First-principles data

* Hf2SSe3, sheet: rev-vdW-DF2 hole eff. mass (directional harmonic avg.) 0.210 mₑ
* chromium iron cobalt germanide (CrFeCo4Ge2) (space group R-3m, #166), (0001) in-plane biaxial strain of +2%: PBE highest spin magnetic moment among all atomic sites 2.858 μB
* HfMoN2 (space group P-6m2): PBE (remark: without LO-TO splitting) highest phonon wavenumber at q = 0 (without LO–TO splitting) 495 cm-1
* intermetallic CoAg3 (space group Cmmm, #65): PBEsol net magnetization 0.42 μB/atom
* ordered In0.5Al0.5P (space group P-4m2, #115), (001) in-plane biaxial strain of -1.5%, no out-of-plane cell relaxation: PBEsol ε_s 11.8
* IrNi3Ge2Si2 (space group Pm), +1% biaxial strain in the (001) plane: LDA electronic density of states near the Fermi level (within about 0.2 eV) 0.283 states/eV per atom, energy difference ΔE with respect to the unstrained lattice 2.313 meV/atom, mean in-plane normal stress in the tension-positive convention 2.740 GPa
* YCuCoP2 (space group I-4m2), -1.5% uniaxial strain along [001]: PBE lattice parameter a 3.881 angstrom, c 9.524 angstrom, theoretical density 6.329 g/cc, mean distance to the closest neighbouring atom 2.429 angstrom, distance from yttrium to the closest atom in its first coordination shell 2.980 angstrom, longest Y bond length in the first coordination shell 3.071 angstrom
* platinum nickel silicide (PtNi3Si4) (space group Pm, #6), (001) in-plane biaxial strain of +0.75%: PBEsol mean atomic volume 12.7 Å3/atom
* ordered Cs0.5Na0.5F (space group P4/mmm, #123): PBE+D3 mean atomic volume 22.4 Å3/atom
* BeVMn (space group Ama2), +1.5% biaxial strain in the (001) plane: PBEsol mean atomic volume 10.6 Å3/atom
* Ba2BiTaO6 (space group R-3), -1% biaxial strain in the (0001) plane: LDA hole eff. mass (directional harmonic avg.) 0.405 mₑ, energy difference ΔE with respect to the unstrained lattice 2.408 meV/atom, mean in-plane normal stress in the tension-positive convention -2.522 GPa
* Cl2 Cr1 Ga1 S2 (space group Pmm2, #25), fixed CrGaS2Br2 cell: LDA highest spin magnetic moment among all atomic sites 2.691 μB
* C8 Si7 Ta1 (space group R3m, #160): MACE-MPA-0 (machine-learned potential) mean atomic volume 11.0 Å3/atom
* GaAl2As3 (space group P3m1): PBE mean atomic volume 23.6 Å3/atom
* Li2GeO3 (space group Cmc21), -1.6% biaxial strain in the (001) plane: PBEsol energy difference ΔE with respect to the unstrained lattice 2.466 meV/atom, mean in-plane normal stress in the tension-positive convention -2.304 GPa
* Mn3Sb (space group Pm-3m): PBEsol ν_H 0.273, longitudinal wave speed c_L in a polycrystal 6.132 km/s, polycrystalline transverse sound velocity 3.426 km/s, Debye characteristic temperature from elastic data 479.6 K
* tantalum ruthenium nitride (Ta4Ru2N3) (space group C2/m, #12): r2SCAN distance from ruthenium to the closest atom in its first coordination shell 2.172 angstrom, longest Ru bond length in the first coordination shell 2.217 angstrom
* zinc tin oxide (ZnSn3O4) (space group P4mm, #99), pressurized to 3 GPa: r2SCAN+rVV10 relative volume variation -8.021 %
* Re1 Se2 Te2 W1 (space group P-6m2, #187): PBE+D3(BJ) electronic density of states near the Fermi level (within about 0.2 eV) 0.465 states/eV per atom, spin polarization near the Fermi level 7.05 %
* MnFeCoGe (space group F-43m): PBEsol mean atomic volume 11.2 Å3/atom
* ordered MoS0.5Se1.5 (space group P-3m1, #164), (0001) in-plane biaxial strain of +0.75%: LDA mean atomic volume 19.2 Å3/atom
* ordered Cd0.5Hg0.5S0.5Te0.5 (space group R3m, #160), (0001) in-plane biaxial strain of +1.5%: PET-OMAD-S (machine-learned potential) (remark: without LO-TO splitting) highest phonon wavenumber at q = 0 (without LO–TO splitting) 253 cm-1
* Ag3 As1 O3 (space group R3c, #161), (0001) in-plane biaxial strain of +1%: PBEsol strain along the (0001) plane normal -1.048 %
* In6 S1 Se4 Te1, ultrathin sheet: LDA (remark: doubtful: it includes the strain energy of another functional's geometry) formation energy per atom -0.40 eV atom⁻¹
* wurtzite GaN (space group P63mc): AM05 mean atomic volume 11.5 Å3/atom; vs measured: volume = 11.52 Å³/atom (diffraction)
* rhombohedral CsGeCl3 (space group R3m), +0.75% biaxial strain in the (0001) plane: PBE lattice parameter a 7.798 angstrom, c 9.653 angstrom, theoretical density 3.057 g/cc, mean distance to the closest neighbouring atom 2.707 angstrom, distance from cesium to the closest atom in its first coordination shell 3.906 angstrom, longest Cs bond length in the first coordination shell 3.966 angstrom; vs measured: unstrained CsGeCl3 (hexagonal): density = 3.15 g/cm³ (298 K)
* cesium chromium sulfide (Cs2CrS2) (space group Ibam, #72): PBE calculated VBM–CBM gap 0.00 eV
* C4 Si3 Ti1 (space group R3m, #160): GFN1-xTB (tight binding) c13 99.42 GPa, c33 331.8 GPa, c44 64.61 GPa, ν_H 0.291
* lead germanide (PbGe5) (space group P21, #4): PET-MAD-S 1.6 (machine-learned potential) G_H 27.82 GPa, VRH-averaged elastic modulus E 69.98 GPa, ν_H 0.258, longitudinal wave speed c_L in a polycrystal 3.555 km/s, polycrystalline transverse sound velocity 2.031 km/s, Debye characteristic temperature from elastic data 234.9 K
* monoclinic scandium(III) oxide, uniaxially strained by +3% along [001]: PBEsol longest O bond length in the first coordination shell 2.557 angstrom, mean strain normal to the load axis -0.707 %
* alpha-quartz germanium oxide, pressurized to 4.5 GPa: rigid-ion Morse (force field) mean atomic volume 13.7 Å3/atom; vs measured: GeO2 (P3221) at ambient pressure: volume = 13.53 Å³/atom (diffraction)
* Al3 As2 Sb1 (space group P3m1, #156): r2SCAN electron effective mass 0.33 mₑ